DFT results

formula & space group & case & theory & remark & result & expt. \\
\hline
rhombohedral GaAlNAs & R3m, rhombohedral & (11$\bar{2}$0) face, 3.5 Å thick layer & LDA & - & ionization energy 5.70 eV & - \\
monoclinic Ga$_{2}$AlAs$_{3}$ & Cm, monoclinic & neutral vacant arsenic site (Vac$_\text{As}$) (next to 1 Al and 3 Ga), periodic cell with 30 atoms & LDA & doubtful & net spin moment of the cell 0.000 μB; largest spin moment on one atom 0.000 μB & - \\
trigonal Ta$_{3}$VZr$_{4}$C$_{4}$N$_{4}$ & P3m1, trigonal & - & r2SCAN & doubtful & largest spin moment on one atom 0.886 μB & - \\
trigonal InAl$_{2}$Sb$_{3}$ & P3m1, trigonal & (11$\bar{2}$0) face, 4.5 Å thick layer & AM05 & - & electron affinity 3.45 eV & - \\
α-quartz germanium dioxide & - & (0001) face, 9.5 Å thick layer & SevenNet-l3i5 (machine-learned potential) & - & surface energy 0.49 J/m2 & - \\
hexagonal CsMgCl3 & P63/mmc & neutral Cs vacancy, 30-atom cell & PBE & - & mean outward shift of the defect site's first shell of neighbours 0.039 Å; largest shift of a host atom 0.061 Å & - \\
tetragonal BaTeS$_{2}$ & P$\bar{4}$2$_{1}$m, tetragonal & (100) face, 3.6 Å thick layer & PBEsol & - & surface energy 0.48 J/m2 & - \\
rhombohedral GeSiCSn & R3m, rhombohedral & bismuth substituting for germanium (Bi$_\text{Ge}$) (3-fold site), substituted fraction x = 1/8 & LDA & - & substitution energy 1.65 eV & - \\
monoclinic Cu$_{2}$Ni$_{3}$Sn$_{2}$ & C2/m, monoclinic & - & LDA & - & calculated band gap 0.00 eV & - \\
rhombohedral Lu$_{3}$ScGa$_{2}$Al$_{2}$O$_{12}$ & R3, rhombohedral & - & PBE & doubtful & hole mass (harmonic mean over directions) 3.139 m_e & - \\
tetragonal KNa$_{2}$AsO$_{4}$ & I$\bar{4}$2m, tetragonal & (100) face, 14.3 Å thick layer & SevenNet-l3i5 (machine-learned potential) & - & surface energy 0.50 J/m2 & - \\
Ni3Sn-type ZrNi$_{3}$ & - & - & optB88-vdW & - & density of states within about 0.4 eV of the Fermi level 0.358 states/eV per atom & - \\
θ-alumina & C2/m, monoclinic & - & HSE06@PBE & - & calculated widest gap near the Fermi level 6.465 eV; calculated gap between filled and empty levels 6.465 eV & band gap = 7.4 eV (θ) \\
tetragonal Co$_{2}$NiSi$_{6}$ & I4/mmm, tetragonal & (100) face, 3.8 Å thick layer & WC & - & density of states within about 0.2 eV of the Fermi level 0.505 states/eV per atom & - \\
InGaN2 & Cm & Cd substituting for Ga (site 1 of 3), 11.1% Cd & AM05 & - & calculated widest gap near the Fermi level 0.444 eV; calculated gap between filled and empty levels 0.000 eV & In0.5Ga0.5N (alloy, wurtzite, P63mc): band gap = 1.75 eV (film, 295 K, optical absorption) \\
tolbachite (copper(II) chloride) & - & gold substituting for copper (Au$_\text{Cu}$), dopant: Au, 25% & PBE+D3(BJ) & - & lattice constant a 7.116 Å; lattice constant b 3.361 Å; lattice constant c 6.723 Å; mean distance from the doped site to its 4 nearest neighbours 2.363 Å; change in volume per atom 4.971 % & - \\
3R-tantalum disulfide & - & - & PBE+D3(BJ) & - & density of states within about 0.2 eV of the Fermi level 0.733 states/eV per atom; mean Fermi velocity 2.775 10⁵ m/s & - \\
orthorhombic HfGe$_{2}$SiO$_{8}$ & Pmmm, orthorhombic & gallium substituting for germanium (Ga$_\text{Ge}$) (site 1 of 2), substituted fraction x = 1/6 & MACE-MPA-0 (machine-learned potential) & - & substitution energy 0.40 eV & - \\
tetragonal Mo$_{2}$CuAl$_{5}$ & P4/mmm, tetragonal & neutral copper on the molybdenum site (Cu$_\text{Mo}$) (next to 12 Al), 32 atoms per supercell, pure elements as reference & LAK & doubtful: it includes the strain energy of another functional's geometry & formation energy 1.93 eV & - \\
trigonal YScAlN$_{3}$ & P3m1, trigonal & (11$\bar{2}$0) face, 4.8 Å thick layer & PET-OMat-S (machine-learned potential) & - & surface energy 2.24 J/m2 & - \\
rhombohedral Zn$_{2}$NCl & R3m, rhombohedral & - & PBE+D3(BJ) & - & formation energy -0.31 eV/atom & - \\
perovskite magnesium metagermanate & Pnma, orthorhombic & - & SevenNet-0 (machine-learned potential) & - & volume 9.6 Å³/atom & MgGeO3 (C2/c): volume = 10.88 Å³/atom (293 K, diffraction) \\
InAlN2 & P3m1 & O substituting for N (next to 3 Al and 1 In), 1 in 18 & PBEsol & - & lattice constant a 3.310 Å; lattice constant c 5.483 Å; mean distance from the doped site to its 4 nearest neighbours 2.113 Å; change in volume per atom 0.789 % & - \\
rhombohedral Li$_{2}$TaNbO$_{6}$ & R3, rhombohedral & - & PBEsol & - & volume 10.5 Å³/atom & - \\